Crystal, Space group, System, Functional, Mean atomic volume [Å3/atom], lab value
Ga2Ca, P63/mmc, -, PBEsol, 21, -
cubic BAs, F-43m, +1.5% biaxial strain in the (001) plane, PBEsol, 14, unstrained BAs (F-43m): volume 13.63 Å³/atom (diffraction)